Computed values

| crystal | symmetry | observed | method | V/N [Å^3/atom] |
|---|---|---|---|---|
| marcasite-type CuSe2 | - | volume 19.43 Å³/atom (diffraction) | PBEsol | 18.8 |
| orthorhombic ordered Si0.5Sn0.5 | Imm2, No. 44 | - | PET-OMat-S (machine-learned potential) | 29.4 |